monoclinic Ba₂BiTaO₆
functional: DFT-HSE06
calculated energy gap: 3.5 eV
measured: Ba2BiTaO6 (R-3): band gap = 3.2 eV (film, 40 nm, optical absorption)

YInS2 (P63/mmc)
functional: r2SCAN+rVV10
total magnetic moment per atom: 0.0 μ_B/atom

ZnIr2S4 (Fd-3m)
functional: DFT-r2SCAN
volume per atom: 18 Å^3/atom

hexagonal Ra₃H (P6₃22, hexagonal)
functional: DFT-r2SCAN
volume per atom: 50 Å^3/atom

triclinic La₅Al₃Ge₃O₁₈ (P1̄, triclinic)
functional: DFT-HSE06
calculated minimum direct band gap: 4.90 eV
volumetric mass density: 6.55 g cm⁻³
ΔE vs. competing phases: 69 meV per atom

tetragonal LiMg₂InTe₄ (I4̄2m, tetragonal)
functional: r2SCAN+rVV10
formation energy from the elements: -0.9 eV/atom

BaLaZr3Os2SnS (I4/mmm)
functional: DFT-r2SCAN
volume per atom: 25 Å^3/atom

rhombohedral RbBiO₃ (R3̄, rhombohedral)
functional: the study of doping limits (r2SCAN, against HSE06's band edges)
VBM-referenced Fermi energy at the hole-doping limit: 1.83 eV

orthorhombic ScNiAl (Pnma, orthorhombic)
functional: DFT-r2SCAN
formation energy from the elements: -0.6 eV/atom

RbSn2As2 (C2/m)
functional: r2SCAN+rVV10
calculated energy gap: 0.0 eV

monoclinic Rb₂GdThO₃N (Pm, monoclinic)
functional: an estimate of Ce³⁺'s light (r2SCAN+U ΔSCF and a learned potential's force constants)
Ce(III) luminescence Stokes shift (est.): 0.36 eV
est. emission FWHM per band (Ce³⁺ doublet, 300 K): 257 meV

tetragonal ScCo₂B₂(001) surface (I4/mmm, tetragonal), no spin
functional: DFT-r2SCAN
surface formation energy: 2.3 J/m^2

tetragonal HfGeTe (P4/nmm, tetragonal)
functional: r2SCAN, with faces that a learned potential relaxed and DFT didn't
E_form of a 5 nm particle from MLFF-relaxed slabs not re-relaxed in DFT: -0.605 eV/atom

P-copper tungsten sulfide
functional: DFT-HSE06
calculated minimum direct band gap: 2.72 eV
calculated E_gap with SO coupling: 2.29 eV
measured: Cu2WS4 (I-42m): optical gap = 2.1 eV (roughly, at an unstated temperature, by diffuse reflectance, on a powder)

hexagonal ErNb₄Se₈ (P6₃/mmc, hexagonal)
functional: r2SCAN+rVV10
modulus of rigidity (G): 44 GPa
Young's modulus (Y): 108 GPa

tetragonal CuIn₂Sn₂(100) surface (P4bm, tetragonal)
functional: DFT-r2SCAN
surface formation energy: 0.4 J/m^2

rhombohedral Ti₄Fe₃Co(123̄8) surface (R3̄m, rhombohedral)
functional: DFT-r2SCAN
surface formation energy: 2.6 J/m^2

Cs5RbPtTe2 (Amm2), (010) surface, sites: 1
functional: the study of adsorption in the RPA (on RPBE's orbitals and r2SCAN+rVV10's structures)
hydrogen adsorption energy in the random phase approximation: -0.05 eV

tetragonal Ba₄La₂Cu₄Ta₂O₁₇ (P4/mmm, tetragonal)
functional: DFT-r2SCAN
total magnetic moment per atom: 0.0 μ_B/atom

HgBe2Te3 (I-4m2)
functional: r2SCAN+rVV10
compression modulus: 54 GPa

hexagonal dibarium silicide(112̄1) surface (P6̄2m, hexagonal)
functional: DFT-r2SCAN
surface formation energy: 0.5 J/m^2

Mg2ZnBeTe4 (Pc)
functional: r2SCAN+rVV10
volumetric mass density: 4.52 g cm⁻³
ΔE vs. competing phases: 27 meV per atom
cohesive energy: 3.12 eV/atom

rhombohedral CoSi₄ (R3̄m, rhombohedral)
functional: DFT-r2SCAN
total magnetic moment per atom: 0.0 μ_B/atom

LiSrAs (P-6m2), (10-12) surface
functional: r2SCAN+rVV10
remark: may be polar
surface formation energy: 0.8 J/m^2

Na2Cu(SO4)2 (C2/m), (001) surface
functional: r2SCAN+U
surface formation energy: 0.2 J/m^2

SrLa15Ni8O32 (Cm)
functional: r2SCAN+U
volume per atom: 14 Å^3/atom

rhombohedral molybdenum trioxide(112̄0) surface (R3, rhombohedral), on: anion, u: Mo 0
functional: r2SCAN+U with 0 eV on Mo
anion-site hydrogen adsorption energy ΔE_ads: -0.86 eV

monoclinic K₅SnO₃ (C2/m, monoclinic)
functional: r2SCAN+rVV10
volume per atom: 27 Å^3/atom

triclinic LiCu₅Mg₃Zn₄Al₄Se₁₆ (P1, triclinic)
functional: DFT-HSE06
calculated minimum direct band gap: 1.64 eV

Heusler Cu₂TiIn(111) surface (Fm3̄m, cubic)
functional: DFT-r2SCAN
surface formation energy: 1.6 J/m^2

Zn2TiO4 (I-42d), interstitial H
functional: the study of a defect (r2SCAN, against HSE06's band edges, with one trapped carrier's self-interaction removed)
defect formation energy at mid-gap under the most favorable growth conditions: 0.37 eV

Cs8Mg32Sb3As21 (P4/mmm)
functional: DFT-r2SCAN
total magnetic moment per atom: 0.0 μ_B/atom